First-principles data

monoclinic ordered InP₀.₂₅As₀.₂₅Sb₀.₅ [Cm], biaxial ε∥ = +1%, (001) plane
functional: MACE-MPA-0 (machine-learned potential)
volume: 32.3 Å³/atom

trigonal ordered W₀.₅Mo₀.₅S₀.₅Se₁.₅ [P3m1], under +1.5% shear between [11̄00] and [112̄0]
functional: rev-vdW-DF2
mean distance to the nearest neighbour: 2.495 Å
shortest distance from S to its first shell of neighbours: 2.424 Å
longest distance from S to its first shell of neighbours: 2.436 Å

Bi2O3 [P-4b2]
functional: MACE-MPA-0 (machine-learned potential)
energy relative to the P21/c structure: 217.5 meV/atom

trigonal Hf₄In₂BO [P3̄m1]
functional: GGA-PBEsol
density of states at the Fermi level: 0.491 states/eV per atom

h-BN [P63/mmc], +3% uniaxial strain along [0001]
functional: GW (G₀W₀@PBE)
calculated smallest direct gap: 5.355 eV
measured: BN (hexagonal (h-BN), P63/mmc): smallest direct gap = 6.45 eV (film, doped, 300 K, photocurrent excitation spectroscopy)

CoAl [P63/mmc]
functional: MS2
calculated band gap: 0.00 eV
measured: CoAl (Pm-3m): band gap = 0 eV (metallic, no gap)

tetragonal ordered Sn₀.₅Si₀.₅O₂ [I4₁md], constrained to the SnGeO₄ lattice
functional: HSE06@PBE
calculated smallest direct gap: 2.933 eV

Ge3Si7 [Imm2]
functional: GFN1-xTB (tight binding)
remark: without LO-TO splitting
top optical phonon: 434 cm-1
measured: Ge3Si7 (alloy, Fd-3m): highest zone-centre phonon = 499 cm⁻¹ (film, Raman)

TiPtS4 [P2/m], at 4.5 GPa
functional: PBE+D3(BJ)
lattice constant a: 5.133 Å
lattice constant b: 3.445 Å
lattice constant c: 5.678 Å
density: 6.142 g/cm³
mean distance to the nearest neighbour: 2.395 Å
shortest distance from Ti to its first shell of neighbours: 2.388 Å

tetragonal Sr₂ZrRuO₆ [I4/m]
functional: LDA
remark: doubtful: it includes the strain energy of another functional's geometry
energy of formation: -2.97 eV/atom

monoclinic ordered GaP₀.₅As₀.₅ [Cm], biaxial ε∥ = -3%, (100) plane
functional: LDA
volume: 20.3 Å³/atom

rhombohedral BiAlO₃ [R3̄]
functional: MACE-MPA-0+D3(BJ) (machine-learned potential)
remark: doubtful: it relaxed to a cell whose proportions differ from the given one's by over 8%
energy of formation: -2.27 eV/atom

hexagonal TaSe₂ [P6₃/mmc], constrained to the TaS₂ lattice
functional: r²SCAN+rVV10
density of states within about 0.2 eV of the Fermi level: 0.629 states/eV per atom

CaCu5-type LaCu5 [P6/mmm]
functional: vdW-DF-C09
volume: 15.1 Å³/atom

MgZnO2 [R-3m], +1% biaxial strain in the (0001) plane
functional: rigid-ion Morse (force field)
energy relative to the unstrained cell: 2.084 meV/atom
mean in-plane stress, positive in tension: 3.538 GPa

CsPbClI2 [Pmmm], at 2 GPa
functional: PET-OMAD-S (machine-learned potential)
volume: 38.1 Å³/atom